DFT results

| Formula | Symmetry | System | measured | Functional | Remark | Result |
|---|---|---|---|---|---|---|
| monoclinic CaRuPb2O6 | P21/c | neutral vacant lead site (Va(Pb)), relative to the pure elements, supercell of 40 atoms | - | N12 | doubtful: it includes the strain energy of another functional's geometry | formation energy E_f 2.60 eV |
| InSbSe3 | P3m1 | sheet, 2 layers | bulk InSbSe3 (Pnma): band gap = 0.92 eV (optical measurement) | LDA | - | computed E_g (direct) 0.886 eV |